crystal & symmetry & system & experiment & method & remark & result \\
\hline
Sr$_{2}$ZrTiO$_{6}$ & No. 38 & at 2 GPa & - & PBEsol & - & average volume per atom 13.0 Å3/atom \\
AlCu & No. 166 & - & AlCu (C2/m): volume = 14.03 Å³/atom (diffraction) & PBEsol & - & average volume per atom 13.4 Å3/atom \\
InNaO & P4/mmm & +1% biaxial strain in the (001) plane & - & WC & - & DOS near E$_{F}$ (about ±0.2 eV) 0.223 states/eV per atom \\
MoGeSi & I4mm & +1% biaxial strain in the (001) plane & - & PBE & doubtful & DOS near E$_{F}$ (about ±0.2 eV) 0.129 states/eV per atom \\
PbMgSeTe & No. 160 & - & - & PET-MAD-S 1.6 (machine-learned potential) & - & average volume per atom 27.8 Å3/atom \\
rocksalt aluminium nitride & - & - & - & PBE & - & harmonic mean of the directional hole effective masses 0.646 m0 \\
AlBN$_{2}$ & No. 115 & +3.6% shear strain between [100] and [001] & - & HSE06 & - & computed electronic band gap 4.37 eV \\
Cu$_{2}$CdSnO$_{4}$ & No. 164 & - & - & WC & - & DOS near E$_{F}$ (about ±0.2 eV) 0.556 states/eV per atom; maximum local spin moment 0.000 μ_B \\
Ge$_{3}$Si$_{5}$C$_{5}$Sn$_{3}$ & No. 160 & +3% biaxial strain in the (0001) plane & - & PBE & - & DOS near E$_{F}$ (about ±0.4 eV) 0.097 states/eV per atom; E$_{strain}$ 18.70 meV/atom; mean biaxial stress (tension positive) 5.902 GPa \\
BaCaTi$_{2}$O$_{6}$ & No. 123 & +1% biaxial strain in the (001) plane & - & HSE06+D3(BJ) & - & computed lowest direct bandgap 3.531 eV \\
InAlAsBi & Pmm2 & on the lattice of InAlAsSb & - & PBE+D3(BJ) & - & bulk elastic modulus 60 GPa \\
Hf3ZrN4 & Imm2 & - & - & LDA (VWN) & - & DOS near E$_{F}$ (about ±0.2 eV) 0.252 states/eV per atom \\
WReSe$_{4}$ & No. 187 & - & - & PBE & doubtful: it includes the strain energy of another functional's geometry & formation enthalpy -0.27 eV per atom \\
Pb$_{6}$C$_{5}$Ge & No. 8 & - & - & PBE & - & formation enthalpy 1.28 eV per atom \\
rock-salt SnP & Fm-3m & - & - & PET-MAD-S 1.6 (machine-learned potential) & - & bulk elastic modulus 72 GPa \\
Sr2CoMnO5 & P4/mmm & - & - & MACE-MPA-0 (machine-learned potential) & without LO-TO splitting & highest phonon wavenumber at q = 0 (without LO–TO splitting) 574 1/cm \\
TaZrSi$_{2}$ & No. 166 & -2% biaxial strain in the (0001) plane & - & PBEsol & - & total density of states (TDOS) at E$_{F}$ 0.626 states/eV per atom; E$_{strain}$ 5.291 meV/atom; mean biaxial stress (tension positive) -2.602 GPa \\
YRu$_{3}$Si$_{2}$ & No. 191 & - & - & PBEsol & - & unit-cell parameter a 5.482 Å; c 3.622 Å; mass per unit volume 7.895 g/cm3; average nearest-neighbor distance ⟨d$_{NN}$⟩ 2.532 Å; shortest bond length from Si to its first coordination sphere 2.405 Å; longest Si bond length in the first coordination shell 2.405 Å \\
NiSi & Pmmn & - & - & optB86b-vdW & - & DOS near E$_{F}$ (about ±0.2 eV) 0.288 states/eV per atom; mean magnitude of the group velocity on the Fermi surface 5.869 10⁵ m/s; energy relative to the P213 phase -54.00 meV/atom \\
In$_{2}$SeS & No. 164 & - & - & MACE-MPA-0+D3(BJ) (machine-learned potential) & - & average volume per atom 28.8 Å3/atom \\
SnSi$_{7}$ & No. 215 & +0.5% uniaxial strain along [110] & - & r2SCAN & - & mass per unit volume 3.009 g/cm3; average nearest-neighbor distance ⟨d$_{NN}$⟩ 2.399 Å; shortest bond length from Si to its first coordination sphere 2.380 Å; longest Si bond length in the first coordination shell 2.532 Å \\
CsNaF$_{2}$ & No. 166 & - & - & PBE & - & electron band mass 0.44 m0 \\
K$_{6}$ZnSe$_{4}$ & No. 186 & -1.5% biaxial strain in the (0001) plane & - & r2SCAN & - & average volume per atom 31.8 Å3/atom \\
CdHg5S6 & Pm & -1.5% biaxial strain in the (001) plane & - & PET-OMat-S (machine-learned potential) & - & average volume per atom 26.4 Å3/atom \\